| Crystal | Space group | System | measured | Method | Volume [Å^3/atom] |
|---|---|---|---|---|---|
| Sb$_2$AlP$_3$ | I-4m2, #119 | - | - | PBE+D3(BJ) | 25 |
| Mg3ZnO4 | P4/mmm | -1.6% biaxial strain in the (001) plane | - | PW91 | 10 |
| zinc blende aluminum arsenide | F-43m, #216 | -3% uniaxial deformation along [110] | unstrained AlAs (F-43m): volume 22.67 Å³/atom (diffraction) | GFN1-xTB (tight binding) | 21 |
| Ti$_2$AlC MAX phase | - | (0001) biaxial strain, ε = -1.5% | - | PBE | 14 |
| mercury telluride | F-43m, #216 | P = 8 GPa | HgTe (F-43m) at ambient pressure: volume 33.85 Å³/atom (diffraction) | SCAN | 30 |
| SbAl$_3$As$_4$ | P-43m, #215 | - | - | PET-OMAD-S (machine-learned potential) | 25 |
| magnesium germanium nitride | R-3m, #166 | - | - | r2SCAN | 9 |
| aluminum | I4/mmm, #139 | - | Al (Fm-3m): volume 16.41 Å³/atom (diffraction) | PBEsol | 16 |
| C15 LaRh2 | Fd-3m | - | volume 18.63 Å³/atom (diffraction) | r2SCAN+SOC | 19 |
| hexagonal diamond silicon | P6$_3$/mmc, #194 | P = 4 GPa | Si (Fd-3m) at ambient pressure: volume 20.02 Å³/atom (298 K, diffraction) | PBEsol | 19 |
| half-Heusler LiAlSi | - | P = 2.5 GPa | LiAlSi (F-43m) at ambient pressure: volume 17.38 Å³/atom (diffraction) | r2SCAN | 17 |
| InTe | Fm-3m | at 2 GPa | InTe (Fm-3m) at ambient pressure: volume 29.22 Å³/atom (diffraction) | r2SCAN | 29 |
| ordered Sn$_{0.375}$Ge$_{0.625}$ | P-43m, #215 | - | - | PBEsol | 27 |
| 2H-AgInO2 | P63/mmc | - | AgInO2 (R-3m): volume 14.63 Å³/atom (diffraction) | LDA | 14 |
| C | R-3m | at 2 GPa | C (Fd-3m) at ambient pressure: volume 5.67 Å³/atom (313 K, diffraction) | GFN1-xTB (tight binding) | 8 |
| Be | P63/mmc | - | volume 8.11 Å³/atom (diffraction) | LAK | 8 |
| bcc tantalum | - | P = 16 GPa | Ta (Im-3m) at ambient pressure: volume 18.06 Å³/atom (diffraction) | PBEsol | 17 |
| ordered Cs$_{0.5}$Rb$_{0.5}$Cl | P4/mmm, #123 | - | - | LDA | 35 |
| zinc blende indium arsenide | - | - | volume 27.79 Å³/atom (diffraction) | PET-OMAD-S (machine-learned potential) | 28 |
| HfSnTe4 (hafnium tin telluride) | I-4 | - | - | PBEsol | 36 |
| potassium hexafluoronickelate(IV) | Fm-3m, #225 | - | - | MACE-MPA-0 (machine-learned potential) | 16 |
| cubic zirconium trialuminide | - | - | ZrAl3 (I4/mmm): volume 17.28 Å³/atom (diffraction) | r2SCAN | 17 |
| Ag$_2$Au | R-3m, #166 | - | - | PBEsol | 17 |
| monteponite (cadmium oxide) | - | - | volume 12.95 Å³/atom (diffraction) | BLYP | 14 |